With HSE06+D3(BJ), we obtain for As incorporated on the Se sublattice (next to 3 Zr) in Sn3ZrS6Se2 [P3m1, no. 156] (1/6 substitution) (remark: doubtful: it includes the strain energy of another functional's geometry) a substitution energy of 2.64 eV.
With DFT-HSE06, we obtain for Al5PAsSb3(010) surface [Imm2, no. 44] (d_slab = 4.2 Å) a theoretical min. direct gap of 1.746 eV.
Calculations on Se substituting for S (site 3 of 4) in HfZr2TaS8 [C2/m] (1 in 16) with PET-OMat-S (machine-learned potential) (remark: doubtful: it includes the strain energy of another functional's geometry) yield a substitution energy of 0.38 eV.
With DFT-PBEsol, we obtain for neutral antisite S on the Au sublattice in CoAuS2 [P2/c, no. 13] (32-atom supercell, elemental reference states) a defect formation energy of 0.51 eV.
Calculations on Al8CuRu3 [Immm, no. 71] with MACE-MPA-0 (machine-learned potential) yield a lowest q = 0 optical phonon frequency ν_opt (minus sign if imaginary) of -40.55 cm^-1.
Calculations on Au substituting for Zn in Mg4NiZn [Fmmm] (1 in 4) with DFT-PBEsol yield a substitution energy of -1.21 eV.
When GeO2 (P3221) is measured, the bulk modulus is 42 GPa (single crystal, from measured single-crystal elastic constants). With MACE-MPA-0 (machine-learned potential), we obtain for hexagonal germanium dioxide a bulk modulus K of 41 GPa.
Calculations on K incorporated on the Cs sublattice in Cd2Mg2CsAs3 [P-4m2, no. 115] (1/4 substitution) with DFT-HSE06 yield a theoretical max. energy gap near E_F of 1.350 eV and a theoretical energy gap between occupied and unoccupied states of 1.350 eV.
With DFT-HSE06, we obtain for a neutral vacant O site (site 4 of 4) in Na2SVO4F3 [P-1, no. 2] (cell size N_atoms = 44) (remark: doubtful) a theoretical max. energy gap near E_F of 3.194 eV.
Calculations on SnSc2O2(100) surface [I4/mmm, no. 139] (d_slab = 5.3 Å) with DFT-PBEsol yield a work function of 3.61 eV.
Calculations on AlCu2Ta(110) surface [P4/mmm, no. 123] (d_slab = 8.1 Å) with r2SCAN+SOC yield a specific surface energy of 1.97 J/m2.
Calculations on CoIr4(10-11) surface [R-3m, no. 166] (d_slab = 9.3 Å) with DFT-r2SCAN yield a magnetic moment per atom of 0.47 μ_B/atom.
With DFT-HSE06, we obtain for SnBi2FeO6(010) surface [P2_1/c, no. 14] (d_slab = 6.0 Å) a magnetic moment per atom of 0.40 μ_B/atom.
Calculations on a neutral vacant Rh site (4-fold site) in Ga4AuRh3La2 [P-4m2, no. 115] (cell size N_atoms = 30) with DFT-r2SCAN yield a density of states N(E) averaged over approximately E_F ± 0.4 eV of 0.653 states/eV per atom.
With DFT (LDA), we obtain for Cs16SeCl11Br4 [C2/m, no. 12] a largest local magnetic moment (spin contribution) of 0.840 Bohr magnetons.
With PET-OMat-S (machine-learned potential), we obtain for Sc4Pd2Al [R-3m] a volume of 20.4 Å³ per atom.
With mBEEF, we obtain for Cr incorporated on the Si sublattice in tantalum disilicide [P3_212, no. 153] (1/18 substitution) a density of states N(E) averaged over approximately E_F ± 0.4 eV of 0.327 states/eV per atom, a spin polarization near E_F of 6.77 %, a total magnetic moment per cell of 3.415 Bohr magnetons and a largest local magnetic moment (spin contribution) of 3.152 Bohr magnetons.
With DFT-HSE06, we obtain for PdZrSb(001) surface [Pnma, no. 62] (d_slab = 15.8 Å) a density of states N(E) averaged over approximately E_F ± 0.2 eV of 0.420 states/eV per atom.
With DFT (LDA), we obtain for Co2Ti [Pnma, no. 62] (remark: doubtful: it includes the strain energy of another functional's geometry) an E_form of -0.38 eV per atom.
With DFT-PBEsol, we obtain for Ga5P2As2Sb(100) surface [C2, no. 5] (d_slab = 13.4 Å) a theoretical band gap of 0.93 eV.
With HISS, we obtain for NbSiSb(101) surface [P4/nmm, no. 129] (d_slab = 6.6 Å) a density of states N(E) averaged over approximately E_F ± 0.2 eV of 0.546 states/eV per atom.
With r2SCAN+rVV10, we obtain for neutral antisite Ti on the Cu sublattice in CuWTi2 [P4/mmm, no. 123] (32-atom supercell, elemental reference states) a defect formation energy of 0.60 eV.
With DFT-HSE06, we obtain for InSc4C2S [P-6m2, no. 187] (remark: doubtful: it includes the strain energy of another functional's geometry) an E_form of -1.12 eV per atom.
Calculations on spinel magnesium scandium selenide [Fd-3m, no. 227] with DFT-PBEsol yield a directionally averaged hole effective mass (harmonic mean) of 0.402 m₀.